At the r²SCAN+D3(BJ)-ATM level, SrSnV₂O₈ (P3̄m1, No. 164) (under biaxial strain of -4.5% in the (112̄0) plane, other dimensions fixed) shows a calculated E_g^dir of 3.921 eV. According to r²SCAN+SOC, V2IrC (R3m) has a calculated band gap of 0.00 eV. At the HSE06 level, Cs4TlI4Cl (I4) (-0.8% uniaxial strain along [100]) shows a calculated E_g^dir of 4.672 eV, a strain energy of 0.166 meV/atom and a σ (uniaxial, tension positive) of -0.122 GPa. According to PET-MAD-S 1.6 (machine-learned potential), CaAg2In (Fm-3m) (at 1.5 GPa) has a V/N of 21.0 Å³ per atom. According to PBEsol, ScTaTi₂P₂ (I4mm, No. 107) has a ρλ figure of merit for basal-plane transport of 13.47 10⁻¹⁶ Ω m², a ρλ figure of merit for c-axis transport of 134.2 10⁻¹⁶ Ω m², a Poisson's ratio (Hill) of 0.263, a polycrystalline longitudinal elastic wave velocity v_l of 6.423 km s⁻¹, a v_t (polycrystal) of 3.640 km s⁻¹ and a Debye characteristic temperature from elastic data of 487.2 K. According to PBEsol, Al₂SiSe (I4̄2d, No. 122) has an elastic tensor component C13 of 47.87 GPa, an elastic tensor component C33 of 95.04 GPa, an elastic tensor component C44 of 39.69 GPa, a Poisson's ratio (Hill) of 0.288, a polycrystalline longitudinal elastic wave velocity v_l of 6.048 km s⁻¹ and a v_t (polycrystal) of 3.302 km s⁻¹. According to HSE06, TiRu₄Zn₂Ge (P4/mmm, No. 123) has a calculated band gap of 0.00 eV. Experimentally, unstrained MnRh (Pm-3m) has a volume of 14.10 Å³/atom (diffraction). At the r2SCAN level, MnRh (Pm3̄m, No. 221) ((110) in-plane biaxial strain of +1.6%) shows a V/N of 14.1 Å³ per atom. At the r2SCAN level, ordered Si₀.₅Ge₀.₃Sn₀.₂ (R3m, No. 160) (1 GPa) shows a lowest optical phonon frequency at Γ (imaginary shown as negative) of 42.31 cm-1. At the LDA level, CaLaPdAg (F4̄3m, No. 216) shows a V/N of 22.8 Å³ per atom. According to r2SCAN, Li4H2O2BrCl (Pm) has a formation enthalpy of -1.73 eV per atom. At the r2SCAN level, ZrZnAg (I4mm, No. 107) shows a N(E) within ~0.2 eV of E_F of 0.848 states/eV per atom, an avg. Fermi velocity v_F of 4.353 10⁵ m/s, an orientationally averaged unscreened plasma frequency of 5.325 eV, a Drude plasma frequency for light polarized in the basal plane of 5.586 eV, an intraband plasma frequency ω_p (E ∥ c) of 4.759 eV and a ⟨ρλ⟩ (orientational average) of 8.790 10⁻¹⁶ Ω m². According to mBEEF, InAl2BP4 (R3m) has a calculated band gap of 0.56 eV. At the HSE06 level, PbSe2 (Pnnm) shows an a-axis length of 5.704 angstrom, a lattice parameter b of 7.383 angstrom, a unit-cell edge length c of 4.591 angstrom, a mass per unit volume of 6.274 g/cm3, a nearest-neighbor distance averaged over all atoms of 2.595 angstrom and a mean Se NN distance of 2.356 angstrom. According to optB86b-vdW, ordered VW₀.₅Mo₀.₅ (Fm3̄m, No. 225) (lattice parameters set to Ta₂WMo values) has a N(E) within ~0.2 eV of E_F of 1.048 states/eV per atom and an avg. Fermi velocity v_F of 4.665 10⁵ m/s. At the r²SCAN+D3(BJ) level, ordered Ga₀.₅Al₁.₅BP₃ (P3m1, No. 156) shows a calculated band gap of 1.08 eV. According to WC, TiRuAl₂ (P4/mmm, No. 123) has a N(E) within ~0.2 eV of E_F of 0.923 states/eV per atom and an avg. Fermi velocity v_F of 3.104 10⁵ m/s. At the PET-OMat-S (machine-learned potential) level, Zr₂Rh₃Si (R3̄m, No. 166) shows an elastic tensor component C44 of 46.21 GPa, a Poisson's ratio (Hill) of 0.311, a polycrystalline longitudinal elastic wave velocity v_l of 5.609 km s⁻¹, a v_t (polycrystal) of 2.937 km s⁻¹ and a Debye characteristic temperature from elastic data of 386.9 K. At the r2SCAN level, ZrZn₃ (Pm3̄m, No. 221) shows a V/N of 16.4 Å³ per atom. At the rVV10+SOC level, RaMgPH (P3m1, No. 156) ((0001) in-plane biaxial strain of +0.5%) shows a strain energy of 0.411 meV/atom and a mean in-plane stress (negative in compression) of 0.537 GPa. According to HSE06, MgSn2O3 (Pmm2) (on the lattice of MgZn2O3) has a calculated band gap of 0.00 eV. At the PBEsol level, LaYTa₂O₈ (P2, No. 3) ((001) in-plane biaxial strain of +1.2%) shows a V/N of 13.0 Å³ per atom. According to r²SCAN-L, WZrTa₂Ge₂ (I4mm, No. 107) has a V/N of 17.7 Å³ per atom. According to HSE06, K₂ZrRuO₆ (Amm2, No. 38) has a N(E) within ~0.2 eV of E_F of 0.179 states/eV per atom.